Simulation summary

| Formula | Space group | Functional | Cell volume per atom [Å³ per atom] | lab value |
|---|---|---|---|---|
| PbTi3O | Cmcm | r2SCAN | 16 | - |
| chromium monophosphide | Pnma | r2SCAN | 14 | volume = 12.47 Å³/atom (diffraction) |
| Na3V3O8 | P-3 | r2SCAN+U | 13 | - |
| Ca2CdSb2 | Pnma | HSE06+D3 | 28 | volume = 29.25 Å³/atom (120 K, diffraction) |
| Na3Mn4Te6 | C2/m | r2SCAN | 30 | - |
| Sc3SiSe2 | C2/m | r2SCAN | 21 | - |
| Zr3SrN4 | R-3m | r2SCAN | 13 | - |
| Zr5Ge2Sb2 | Cmcm | r2SCAN+rVV10 | 20 | - |
| CaAuAs | P63/mmc | r2SCAN | 22 | - |
| Fe2Tm3Ge3 | Cmcm | r2SCAN | 19 | - |
| Nb5Ge3B | P6_3/mcm | r2SCAN | 15 | - |
| stannite CZGS | I-42m | r2SCAN+rVV10 | 18 | - |